First-principles data

According to r2SCAN+rVV10, zinc-blende ZnSe (space group F-43m) has an average volume per atom of 22.4 Å³/atom. In experiments on ZnSe (F-43m), the volume is 22.76 Å³/atom (diffraction).

At the r2SCAN level, Ca2Ni5Cu12 (space group R-3m) shows an average volume per atom of 13.1 Å³/atom.

At the r2SCAN+rVV10 level, monoclinic LiNaTe₂Zn (space group P2/m, No. 10) shows an average volume per atom of 25.8 Å³/atom.

At the r2SCAN+rVV10 level, Mg3Se2S (space group Cc) shows an average volume per atom of 24.8 Å³/atom.

According to r2SCAN, orthorhombic MoNiSi (space group Pnma, No. 62) has an average volume per atom of 12.6 Å³/atom.

At the r2SCAN level, rhombohedral Mg₃O₆Ru (space group R3̄, No. 148) shows an average volume per atom of 10.7 Å³/atom.

According to r2SCAN, orthorhombic BaPt₂Si₂ (space group Fddd, No. 70) has an average volume per atom of 21.9 Å³/atom.

According to r2SCAN, wollastonite-2M (monocalcium silicate) has an average volume per atom of 13.2 Å³/atom. Experimentally, it has a volume of 13.22 Å³/atom (diffraction).

According to r2SCAN+rVV10, monoclinic As₂In₂ORb₂ (space group C2/m, No. 12) has an average volume per atom of 27.0 Å³/atom.

According to r2SCAN+U, monoclinic Ag₃O₁₂V₄ (space group C2, No. 5) has an average volume per atom of 14.5 Å³/atom.

At the r2SCAN level, MgCdZn2Te4 (space group I-42m) shows an average volume per atom of 31.4 Å³/atom.

According to HSE06, tetragonal Cd₂CuGaTe₄ (space group I4̄2m, No. 121) has an average volume per atom of 31.4 Å³/atom.

According to r2SCAN, Fe4CoAl5 (space group P4/mmm) has an average volume per atom of 12.5 Å³/atom.

At the r2SCAN+rVV10 level, triclinic Ni(N₂H₅)₂(SO₄)₂ (hydrazinium nickel sulfate) (space group P1̄, No. 2) shows an average volume per atom of 8.3 Å³/atom. In the lab, it shows a volume of 8.51 Å³/atom (293 K, diffraction).

According to r2SCAN+rVV10, monoclinic In₂SeTe₂ (space group Cc, No. 9) has an average volume per atom of 33.9 Å³/atom.

According to r2SCAN, orthorhombic Cu₃Ir (space group Pnma, No. 62) has an average volume per atom of 12.3 Å³/atom.

At the r2SCAN level, hexagonal CTeY₂ (space group P6₃/mmc, No. 194) shows an average volume per atom of 22.4 Å³/atom.

According to r2SCAN, orthorhombic AuNa₂O₂Rb (space group Pnnm, No. 58) has an average volume per atom of 18.7 Å³/atom. As measured, it has a volume of 18.90 Å³/atom (diffraction).

At the r2SCAN level, Er2Fe3Ga (space group R-3m) shows an average volume per atom of 16.6 Å³/atom.

At the r2SCAN+rVV10 level, CaAl2Si2-type BaMg2As2 (space group P-3m1) shows an average volume per atom of 26.7 Å³/atom.

According to r2SCAN+rVV10, Cu2MgSiSe4 (space group Pmn21) has an average volume per atom of 21.7 Å³/atom. In the lab, Cu2MgSiSe4 (Pmn21) shows a volume of 21.98 Å³/atom (293 K, diffraction).

According to r2SCAN, rhombohedral Co₆Fe (space group R3̄, No. 148) has an average volume per atom of 10.9 Å³/atom.

At the r2SCAN level, orthorhombic GaHS₂ (space group Pna2₁, No. 33) shows an average volume per atom of 19.5 Å³/atom.

According to HSE06, rhombohedral Mg₂MnO₆W (space group R3, No. 146) has an average volume per atom of 10.9 Å³/atom.

According to r2SCAN+rVV10, orthorhombic SiSe (silicon monoselenide) (space group Cmc2₁, No. 36) has an average volume per atom of 24.4 Å³/atom.

According to r2SCAN, Pd4B (space group C2/c) has an average volume per atom of 13.6 Å³/atom.

According to r2SCAN, RhRuO4 (space group Cmmm) has an average volume per atom of 10.4 Å³/atom.

According to r2SCAN, cubic TmN (thulium mononitride) (space group Fm3̄m, No. 225) has an average volume per atom of 13.7 Å³/atom. In experiments on it, the volume is 13.90 Å³/atom (diffraction).

At the r2SCAN+rVV10 level, tetragonal La₂SeSn (space group I4₁/amd, No. 141) shows an average volume per atom of 31.9 Å³/atom.

At the r2SCAN level, rhombohedral AgF₆Li₃ (space group R3, No. 146) shows an average volume per atom of 10.4 Å³/atom.

At the r2SCAN+rVV10 level, orthorhombic LaGaO₃ (lanthanum gallium oxide) (space group Pcca, No. 54) shows an average volume per atom of 14.0 Å³/atom. Experimentally, LaGaO3 (Pnma) has a volume of 11.74 Å³/atom (diffraction).

According to r2SCAN, tetragonal MgCN₂ (magnesium carbodiimide) (space group I4̄2d, No. 122) has an average volume per atom of 13.8 Å³/atom.